Calculated properties

Crystal	Symmetry	Case	Functional	Remark	Result	expt.
CaAl	Cmcm	-	r2SCAN	-	magnetic moment per atom 0.0 Bohr magnetons per atom	-
SrZnBiSb	I4/mmm	temperature: 800	PET-MAD, by classical dynamics at 300 K	-	linear CTE at 300 K (MD, universal potential) 23.3 ppm/K	-
CsCl-type ErMg	-	-	r2SCAN	4f moments left out	magnetic moment per atom 0.0 Bohr magnetons per atom	-
NbOBr2	P-1	-	an independent-particle absorption spectrum (r2SCAN+D4, shifted to HSE06's gap)	by direct transitions alone, 0.31 eV above the indirect gap	photon energy at which the absorption coefficient reaches 1 μm⁻¹ 2.07 eV	-
Zn2(TeO3)Cl2	P21/c	-	r2SCAN+D4	-	frequency of the softest optical mode at the Brillouin-zone center 42 1/cm; highest optical phonon frequency for q → 0 including the nonanalytic term 804 1/cm; smallest principal static dielectric constant 6.95	-
BiO(IO3)	P21	-	r2SCAN	-	average volume per atom 17 Å³ per atom	BiO(IO3) (Pca21): volume = 14.96 Å³/atom (296 K, diffraction)
YNbO4	I41/amd	-	HSE06	without LO-TO splitting	highest optical phonon frequency at Γ 924 1/cm	YNbO4 (M fergusonite (monoclinic), C2/c): highest zone-centre phonon = 832 cm⁻¹ (Raman-active modes only, Raman spectroscopy)
Hg2As3Br	C2/c	-	r2SCAN+rVV10	-	mh* along the heaviest direction 1.04 m₀; vertical energy spacing from the valence band edge to the next band below 0.18 eV; minimum interband spacing to the next-higher band over near-edge electron states 0.83 eV; minimum energy spacing between the highest and second-highest valence bands near the band edge 0.00 eV; energy separation between the CBM and the opposite-spin conduction band edge 0.00 eV; energy separation between the VBM and the opposite-spin valence band edge 0.00 eV	-